First-principles data

| crystal | symmetry | method | result | experiment |
|---|---|---|---|---|
| CaHfS3 | Pnma | r²SCAN | Δa/a (%) per 1% ΔV/V 0.22; percentage b-axis strain at 1% volumetric strain 0.33; Δc/c (%) per 1% ΔV/V 0.45 | - |
| Pb₂ZrTiO₆ | P4mm, #99 | r²SCAN | static dielectric constant ε0 114.0 | PbZr0.5Ti0.5O3 (tetragonal perovskite, mainly c-axis oriented, slight rhombohedral content, P4mm): static permittivity = 250 (film, along c, 300 K, LCR meter) |